Simulation summary

Sr₃SnTi₂O₉ (space group Cmmm, No. 65); PBE+U; hole mass (harmonic mean over directions): 1.176 m_e
Sn₄STe₃ (space group Pm, No. 6); PBEsol; volume: 29.5 Å³ per atom
rock-salt TaC (space group Fm-3m); PBEsol; density of states within about 0.2 eV of the Fermi level: 0.310 states/eV per atom; mean Fermi velocity: 9.728 10⁵ m/s
Ti₃MoN₂ (space group Imm2, No. 44), -2% biaxial strain in the (001) plane; PET-OMAD-S (machine-learned potential); energy relative to the unstrained cell: 13.31 meV/atom; mean in-plane stress, positive in tension: -9.177 GPa
Mg₄SSeTe₂ (space group Pm, No. 6), at 1.5 GPa; PBE; volume: 28.2 Å³ per atom
GeBi₂Se₂Te₂, free-standing 2D crystal; r²SCAN+rVV10 (remark: doubtful); ionization potential: 6.16 eV
WMoO₆ (space group P2₁/m, No. 11); rVV10; lattice constant a: 3.874 Å; lattice constant b: 3.745 Å; lattice constant c: 14.20 Å; density: 6.057 g/cm³; mean distance to the nearest neighbour: 1.791 Å; β of the conventional cell: 90.22 °
CrB-type CaSi (space group Cmcm), at 2 GPa; PBEsol; theoretical band gap: 0.00 eV
Sc₂InAl₂N₅ (space group C2/c, No. 15); HSE06 (remark: doubtful: it includes the strain energy of another functional's geometry); energy relative to the Imm2 order with 37% unlike pairs: 4.236 meV/atom
CsW₂Se₆ (space group Fd-3m, No. 227); PBE; volume: 32.5 Å³ per atom
27R-silicon carbide; PBEsol; volume: 10.3 Å³ per atom [measured: volume = 10.34 Å³/atom (27-layer polytype, diffraction)]
Ge3Si3N8 (space group C2), +2% biaxial strain in the (010) plane; PBEsol; volume: 10.6 Å³ per atom
rutile-type ruthenium dioxide; MACE-MPA-0 (machine-learned potential); volume: 11.0 Å³ per atom [measured: volume = 10.45 Å³/atom (diffraction)]
Ga₃AlP₄ (space group P3m1, No. 156); PBEsol; volume: 20.2 Å³ per atom
TlI, sheet, +1.5% biaxial strain in its plane; LDA; lowest optical phonon at the zone centre (negative if imaginary): 19.49 cm⁻¹
barium dititanate (space group C2/m, No. 12), -3% biaxial strain in the (001) plane; PBE (remark: doubtful); hole mass (harmonic mean over directions): 5.681 m_e
Cu2Zn3O5 (space group Imm2); SevenNet-l3i5 (machine-learned potential) (remark: without LO-TO splitting); top optical phonon: 497 cm⁻¹
ZrTiN₂ (space group P4/mmm, No. 123), -1.5% uniaxial strain along [001]; r²SCAN; density of states within about 0.2 eV of the Fermi level: 0.405 states/eV per atom; mean Fermi velocity: 7.541 10⁵ m/s; energy relative to the unstrained cell: 4.264 meV/atom; uniaxial stress, positive in tension: -8.409 GPa
hafnium oxide (space group P4₂/nmc, No. 137), at 12 GPa; PBEsol; theoretical smallest direct gap: 4.679 eV [measured: HfO2 (phase not stated) at ambient pressure: smallest direct gap = 5.9 eV]
Sb₄S₃Te₃ (space group C2/m, No. 12), +1.5% biaxial strain in the (100) plane, other dimensions held; MACE-MPA-0+D3(BJ) (machine-learned potential); energy relative to the unstrained cell: 3.008 meV/atom; mean in-plane stress, positive in tension: 1.084 GPa
CuAlSn₂P₄ (space group I-4, No. 82); PET-MAD-S 1.6 (machine-learned potential); volume: 22.1 Å³ per atom
MnTi₂SnO₆ (space group R3, No. 146), +1% biaxial strain in the (0001) plane; PBEsol; strain normal to the (0001) plane: -1.165 %
Hg₅MnSe₂Te₄ (space group Cm, No. 8); revTPSS; net moment: 0.42 μB per atom
Mg₂SSe (space group P3m1, No. 156); PBE; lowest optical phonon at the zone centre (negative if imaginary): 73.30 cm⁻¹; mean electronic relative permittivity: 4.338